How well do first-principles methods describe Li7O2Br3 (I4/mmm)?

Volume
- calculated, PBE: 16.9 Å³/atom
- lab: 14.66 Å³/atom (diffraction)